First-principles data

[HSE06] C4H10Cl2N10Zn (#15), P = 4 GPa: calculated VBM–CBM gap = 5.7 eV
[CAM-B3LYP] MgPb3Se2Te2 (Cmmm): calculated min. direct gap = 2.981 eV, median energy of optical transitions = 5.437 eV
[HSEsol] Pb2AgAs3 (#9): calculated VBM–CBM gap = 0.0 eV
[PBEsol] CuUP2 (#139): density of states within about 0.2 eV of the Fermi energy = 1.299 states/eV per atom, DOS spin polarization near EF = 62.13 %, max. atomic spin moment ms = 1.333 μB
[rev-vdW-DF2] MnTe2 (R-3m), -1.6% biaxial strain in the (0001) plane: volume per atom = 25 Å3/atom; vs measured: unstrained MnTe2 (Pa-3): volume 27.89 Å³/atom (diffraction)
[PBEsol] ZrO2 (#137), shear strain of +1.5% between the [001] and [110] directions: conduction-band effective mass = 0.76 m_e
[HISS] V4Ti3Nb2 (#164), biaxially strained by -1% in the (0001) plane: calculated VBM–CBM gap = 0.0 eV
[r2SCAN] stannite BeCu2SnSe4 (I-42m): volume per atom = 22 Å3/atom